DFT results

Compound	System	Functional	Volume [Å³ per atom]	experiment
alpha-HgS	biaxially strained by -1.6% in the (11-20) plane	PET-MAD-S 1.6+D3(BJ) (machine-learned potential)	23.5	unstrained HgS (P3221): volume 23.55 Å³/atom (diffraction)